First-principles data

Crystal	Space group	Case	Method	Remark	Result	measured
NaLaZr2O6	Fm-3m	-	DFT (PBE)	doubtful: it includes the strain energy of another functional's geometry	relative energy E_rel (reference: Amm2 structure) 93.66 meV/atom	-
Ta3NbO10	Pm	-	DFT (PBE)	-	electron band mass 0.69 mₑ	-
Ru2Co4NiPt	P2/m	-3% biaxial strain in the (010) plane	DFT (PBE)	doubtful	E_strain 28.71 meV/atom	-
α-silicon nitride	P31c	-1.5% biaxial strain in the (0001) plane	PET-OMAD-S (machine-learned potential)	-	E_strain 6.721 meV/atom; direction-averaged in-plane stress σip (positive for tension) -6.931 GPa	-
L12 Pt3Zn	-	-	DFT (r2SCAN)	-	near-Fermi-level density of states (DOS, window half-width ≈ 0.2 eV) 0.958 states/eV per atom; mean Fermi speed 3.981 10⁵ m/s	-
Ag2AuSn	Pmm2	-	DFT (PBE)	-	theoretical density 11.34 g/cm³; avg. NN distance rNN 2.972 Å; cell parameter a 4.893 Å; b-axis lattice constant 6.138 Å; c 5.184 Å; Au-site bond length averaged over the 12 nearest neighbours 3.017 Å	-
CrFeCoAg	F-43m	-	DFT (r2SCAN)	-	near-Fermi-level density of states (DOS, window half-width ≈ 0.2 eV) 0.814 states/eV per atom; mean Fermi speed 2.397 10⁵ m/s; spin polarization ratio near the Fermi energy -31.47 %; max. atomic spin moment ms 3.141 Bohr magnetons	-
TaNb2VO10	Pm	-	PET-OMat-S+D3(BJ) (machine-learned potential)	-	volume per atom 13.8 Å3/atom	-
InGaAlAs3	P3m1	-	DFT (PBE)	-	volume per atom 25.8 Å3/atom	-
hexagonal close-packed osmium	-	-	DFT (PBE)	-	volume per atom 14.1 Å3/atom	volume = 13.98 Å³/atom (diffraction)
ZrNbN2	P3m1	-	DFT (LDA)	doubtful	c 5.857 Å	-
CsTiBr3	P63/mmc	-	PW91	doubtful: the k-mesh, or the interpolation on it, may be too coarse	net magnetization 0.28 Bohr magnetons per atom	-
mercury selenide	F-43m	on the lattice of HgS	DFT (PBE)	-	polycrystalline longitudinal sound velocity 3.217 km/s; transverse sound velocity vt of the polycrystalline aggregate 0.941 km/s; Debye temperature derived from elastic moduli 106.4 K	unstrained HgSe (zinc blende, F-43m): Debye temperature = 152 K (from elastic constants)
CdZn5STe5	P3m1	-	PET-MAD-S 1.6 (machine-learned potential)	without LO-TO splitting	maximum zone-center phonon frequency (no LO-TO splitting) 303 cm⁻¹	-
A15 Ti3Au	-	+1% biaxial strain in the (001) plane	DFT (PBEsol)	-	near-Fermi-level density of states (DOS, window half-width ≈ 0.2 eV) 0.967 states/eV per atom; E_strain 2.653 meV/atom; direction-averaged in-plane stress σip (positive for tension) 2.978 GPa	-
Nb2Mo2SSe7	P3m1	-	GFN1-xTB (tight binding)	-	near-Fermi-level density of states (DOS, window half-width ≈ 0.4 eV) 0.519 states/eV per atom	-